DFT results

Crystal  Symmetry  Case  measured  Method  Remark  Cell volume per atom [Å³/atom]
CuPS3  P42/mnm  -  -  HSE06  -  21.9
monoclinic Zr2Hf2S7Se  Cm  at 2 GPa  -  SG4  -  21.7
monoclinic Sr2MgSn3  Cm  -  -  LDA  -  28.6
hexagonal WSSe  P-6m2  -0.5% isotropic strain within the (0001) plane  -  r²SCAN+D3(BJ)  -  19.0
hexagonal V4C2AsSe  P-6m2  -  -  r²SCAN  -  12.0
tetragonal CdZnSnSe4  I-4  -  -  PBEsol  -  26.4
tetragonal V3Mo4  I4/mmm  -1.5% isotropic strain within the (110) plane  -  PBEsol  -  14.0
tetragonal Ta5W4Al  P4/mmm  -  -  r²SCAN  -  16.8
orthorhombic Pb2ZnHgTe4  Cmmm  -  -  r²SCAN  -  32.2
tetragonal MoPt4Ni3  I4/mmm  at 4.5 GPa  -  EAM (force field)  -  13.1
HfTa2C  Cmmm  +1% uniaxial strain along [100]  -  r²SCAN  -  16.1
trigonal Sr3Pb3N2Bi2  P-3m1  at 3 GPa  -  r²SCAN  -  26.3
CuAg6Sn2  P-62m  -  -  r²SCAN  -  18.5
tetragonal Ti2MnPt2CuIn2  P-4m2  -  -  HSE06  doubtful  16.4
monoclinic Cs2PuO2Cl4  C2/m  -  volume = 29.50 Å³/atom (141 K, diffraction)  PBEsol  -  28.3
cubic MnFe2Si  Fm-3m  -  volume = 10.92 Å³/atom (diffraction)  PBEsol  -  10.6
orthorhombic SrYMg4Pd2  Amm2  -  -  HSE06  -  23.5
C8H8N2O2  C2/c  at 3 GPa  C8H8N2O2 (C2/c) at ambient pressure: volume = 9.64 Å³/atom (173 K, diffraction)  rVV10  -  8.0
BaIn  Cmcm  -  -  HSE06  doubtful: it relaxed to a cell whose proportions differ from the given one's by over 8%  41.4
Eu4PdCuZn2  P-6m2  -  -  r²SCAN+D3(BJ)  -  27.8
Sr4PSbICl  P-1  P-1 order  -  PBEsol  -  34.6
bridgmanite (MgSiO3)  Pnma  -  volume = 8.12 Å³/atom (diffraction)  r²SCAN  -  8.1
Ni3AlGe2  P4/mmm  at 2.5 GPa  -  PET-OMat-S (machine-learned potential)  -  12.4
orthorhombic InGa4P2As3  Imm2  -3% isotropic strain within the (001) plane  -  r²SCAN  -  22.0
rhombohedral ScBiS3  R3c  +1% isotropic strain within the (0001) plane  -  PBEsol  -  23.5
hexagonal Cr3GaC2  P63/mmc  -  -  PET-OMat-S (machine-learned potential)  -  10.4
orthorhombic CdSr2O3  Immm  -  -  HSE06  -  15.6
BaZnO2  P3121  -1% uniaxial strain along [0001]  unstrained BaZnO2 (P3121): volume = 16.84 Å³/atom (diffraction)  HSE06  -  16.8
monoclinic ordered Zr0.5Ti0.5S2  C2/m  -  -  r²SCAN  -  22.2
CHBr3  P63  at 8 GPa  -  r²SCAN+D3(BJ)  -  17.6
rhombohedral Pb3CdSe2Te2  R-3m  -1.5% isotropic strain within the (11-20) plane  -  GFN1-xTB (tight binding)  -  27.4
Pt5Ag  P-62m  -  -  PBEsol  -  15.3